Calculated properties

SnB₂TiO₆ (R-3), (11-20) biaxial strain, ε = +0.8% | r2SCAN meta-GGA | c 16.20 Å | D_calc 4.194 g/cm^3 | average distance from each atom to its closest neighbor 1.550 Å | minimum first-shell coordination distance d_min of B 1.375 Å | maximum distance from B to its first-shell neighbors 1.376 Å | relative change in the (11-20) interplanar spacing -0.489 %
K₂NaCuF₆ elpasolite | MS1 | net magnetic moment μ 0.20 Bohr magnetons per atom
GeSi4 (I-4m2), at 1 GPa | GFN1-xTB (tight binding) | V/N 22.2 Å3/atom
HgInSe (P-6m2), keeping the HgAlSe lattice | MVS | calculated band gap Eg 0.00 eV
Y₂Cu₂In (Immm) | DFT (PBEsol) | intrinsic resistivity at 300 K 38.4 μΩ cm
Ti₄Fe (I4/m), P = 6 GPa | HSE06 hybrid DFT | V/N 14.7 Å3/atom
MgCdS₂ (P3m1) | RS-DDH | calculated Eg (direct) 3.363 eV
SnSiGe2 (P3m1), +1% biaxial strain in the (0001) plane | DFT (PBEsol) | V/N 25.1 Å3/atom
Ti₃PtCo₂ (P4/mmm) | BLYP | net magnetic moment μ 0.19 Bohr magnetons per atom
SrCaPb₂TeSe₃ (Pm) | mBJ | effective mass of electrons 0.30 mₑ
V4Se4Br3Cl (Cm) | rVV10 (remark: doubtful) | hole effective mass (harmonic mean over directions) 1.736 mₑ
BaSrCl₄ (P4/nmm), periodic 2/2 multilayer | DFT (PBEsol) | bulk modulus B 36 GPa
Nb₂BP (P6₃/mmc) | PET-OMAD-S (machine-learned potential) | V/N 13.9 Å3/atom
Ni3Pb (Pm-3m), on the lattice of Pt3Pb | HSE06 hybrid DFT (remark: without LO-TO splitting) | ω_max(Γ) 126 cm⁻¹
Hg₃Zn₃Se₄Te₂ (Cm), P = 2 GPa | HSE06 hybrid DFT | calculated Eg (direct) 0.865 eV
Cd₂Ge₂P₃Sb (C2) | DFT (PBEsol) (remark: without LO-TO splitting) | ω_max(Γ) 361 cm⁻¹
Sr₂WO₅ (C2/c) | PET-OMAD-S (machine-learned potential) | V/N 14.5 Å3/atom
anticotunnite Li₂O, +1% [010] uniaxial strain | DFT (PBEsol) (remark: without LO-TO splitting) | ω_max(Γ) 663 cm⁻¹; vs measured: unstrained Li2O (antifluorite, Fm-3m): highest zone-centre phonon 520 cm⁻¹ (powder, Raman spectroscopy)
GdCu₂In (Fm-3m) | DFT (PBEsol) | lowest optical-branch frequency at the BZ center (negative for an imaginary mode) 103.7 cm⁻¹
Cd₃PFI₂ (Pm) | MS-PBEl | V/N 34.1 Å3/atom
HgZn₇S₆Se₂ (P3m1) | HSE06 hybrid DFT | calculated Eg (direct) 2.040 eV | hole effective mass (harmonic mean over directions) 0.551 mₑ
LuSc2In2N5 (Imm2) | PET-OMat-S (machine-learned potential) | VRH shear modulus G 105.6 GPa | Young's modulus (Voigt–Reuss–Hill average) 264.6 GPa | VRH Poisson's ratio 0.253 | longitudinal acoustic velocity (polycrystalline average) 6.526 km s⁻¹ | polycrystalline transverse sound velocity 3.753 km s⁻¹ | elastic Debye temperature θD 534.7 K
Mg₂Si (Fm-3m), +2.4% [001] uniaxial strain, lateral dimensions fixed | r2SCAN meta-GGA | lowest optical-branch frequency at the BZ center (negative for an imaginary mode) 242.3 cm⁻¹
AuAsTe₄ (C2/m), +1.5% [100] uniaxial strain, lateral dimensions fixed | r2SCAN meta-GGA (remark: without LO-TO splitting) | ω_max(Γ) 146 cm⁻¹
Pb₄SnS₅ (C2/m) | PBE0-1/3+SOC (remark: doubtful: differences from other cells or methods may come from unequal k-meshes, smearings or other settings) | calculated Eg (direct) 1.055 eV
In₅P₄Sb (I-4) | DFT-LDA (remark: doubtful: it includes the strain energy of another functional's geometry) | ΔHf -0.18 eV per atom
Ga₆Se₅S (P3m1) | rVV10 | lowest optical-branch frequency at the BZ center (negative for an imaginary mode) 16.40 cm⁻¹
Al₂NP (P-4m2), -2.4% [100] uniaxial strain, lateral dimensions fixed | DFT (PBEsol) | polarization-averaged intraband plasma energy 2.102 eV | orientationally averaged ρλ figure of merit 54.28 10⁻¹⁶ Ω m² | ΔE vs. the undeformed cell 5.173 meV atom⁻¹ | uniaxial stress (tension positive) -4.760 GPa
LiBa₄AgC₂O₁₀ (I-42m) | r²SCAN0 | calculated band gap Eg 4.28 eV
TaAl (P2₁3), keeping the TaSn lattice | DFT-LDA | D(E) averaged from about 0.2 eV below to about 0.2 eV above EF 0.953 states/eV per atom
InGa₂N₂As (Imm2) | DFT (PBEsol) | bulk modulus B 115 GPa
VPd2Pt (P4/mmm), -0.8% biaxial strain in the (100) plane | DFT (PBEsol) | lowest optical-branch frequency at the BZ center (negative for an imaginary mode) 122.2 cm⁻¹